Bi2Se2IBr (space group No. 6), +0.8% uniaxial strain along [001]; MACE-MPA-0+D3(BJ) (machine-learned potential); volume 33.1 Å³/atom
Sc4NO3 (space group No. 221); SevenNet-0 (machine-learned potential); volume 11.3 Å³/atom
SbPO2F6 (space group No. 2); r2SCAN+D3(BJ); volume 13.9 Å³/atom
CdZnHg2STe3 (space group No. 38), -2.4% biaxial strain in the (001) plane; r²SCAN; volume 30.5 Å³/atom
SrCaCd (space group No. 129); AM05; volume 36.5 Å³/atom
MoCu2 (space group No. 139); PBEsol; volume 12.7 Å³/atom
LaIn2BiTe3S (space group No. 6); r2SCAN+SOC; volume 34.7 Å³/atom
Sr2Ge (distrontium germanide) (space group No. 225); AM05; volume 36.6 Å³/atom; vs observed: Sr2Ge (Pnma): volume = 33.67 Å³/atom (diffraction)
NaFeSe2 (space group No. 119); PBEsol (remark: not the ground state); volume 20.5 Å³/atom
IrAlO4 (space group Cmmm); MS0; volume 9.9 Å³/atom
Na3Ag3SbAs (space group No. 160); PET-OMat-S+D3(BJ) (machine-learned potential); volume 23.4 Å³/atom
RuCoNi2Si8 (space group P4/mmm); mBEEF; volume 13.1 Å³/atom
Co2Al2Ge (space group No. 164); rMS-RPBEl; volume 13.4 Å³/atom
Au2Mg3 (space group R-3m); r²SCAN; volume 20.0 Å³/atom
BaLa3Pd (space group No. 221); AM05; volume 39.1 Å³/atom
CsTaF3 (space group No. 221); SevenNet-l3i5 (machine-learned potential); volume 16.7 Å³/atom
BaAsF (space group Cmcm); HSEsol+SOC; volume 23.4 Å³/atom
Li6PO5Br (space group F-43m); r²SCAN; volume 10.8 Å³/atom
Fr2CsI3Cl6 (space group No. 12); MS0; volume 38.1 Å³/atom
chalcopyrite cadmium tin diarsenide, +1% uniaxial strain along [110]; r²SCAN; volume 28.5 Å³/atom
Nb2Co (space group No. 140); HSE06; volume 15.2 Å³/atom
BaBiO3 (barium bismuth oxide) (space group No. 146); r²SCAN; volume 18.2 Å³/atom; vs observed: BaBiO3 (C2/m): volume = 16.42 Å³/atom (diffraction)
CoGeN2 (space group No. 194); r²SCAN; volume 10.1 Å³/atom
NbOsP (space group No. 216); LDA; volume 16.3 Å³/atom
CuF3 (copper trifluoride) (space group No. 182); MACE-MPA-0 (machine-learned potential); volume 11.4 Å³/atom
Ru2Pt3Ag (space group P4/mmm); LDA; volume 14.4 Å³/atom
AuAg3 (space group No. 139); MACE-MPA-0 (machine-learned potential); volume 18.0 Å³/atom
Mn2AgAl3 (space group No. 123); HSE06 (remark: doubtful); volume 15.5 Å³/atom
CuPt4 (space group I4/m), +0.8% biaxial strain in the (001) plane; PBEsol; volume 14.4 Å³/atom
BaIn2AgZn (space group No. 107); PBEsol; volume 25.1 Å³/atom
Fr2AsOCl5 (space group No. 107); r²SCAN; volume 31.0 Å³/atom
Sc3TaO (space group No. 221); PBEsol; volume 16.7 Å³/atom